1. AgInTeSe (Pc): PET-OMat-S (machine-learned potential) V/N 32 Å³/atom
2. Ti2Au2C (R-3m): PET-OMAD-S (machine-learned potential) bulk modulus K 153 GPa
3. In6P5As (Pm), substitutional silicon on the phosphorus site (site 2 of 5), 1 in 10: HSE06 (remark: doubtful) net magnetic moment of the simulation cell (spin only) 0.000 μ_B, largest atomic spin magnetic moment 0.000 μ_B
4. (110)-oriented Y2IrIn surface (P4/mmm), 9.7 Å film: HSE06 computed E_gap 0.0 eV
5. L12 HfRh3: PET-OMAD-S (machine-learned potential) V/N 15 Å³/atom; vs expt.: volume 14.96 Å³/atom (diffraction)
6. (110)-oriented MgHg2SSe2 surface (Cmc2_1), 12.6 Å film: mTASK E_vac − E_CBM 3.6 eV
7. MgCu5 (C2/m), (110) surface, 10.0 Å film: r2SCAN electronic density of states near the Fermi level (within about 0.2 eV) 0.334 states/eV per atom
8. matlockite-type BaFBr, substitutional chlorine on the bromine site, 1 in 8: r2SCAN unit-cell parameter a 4.507 Å, lattice parameter c 7.436 Å, average distance from the impurity site to the 9 nearest atoms 3.379 Å, volume change per atom -0.953 %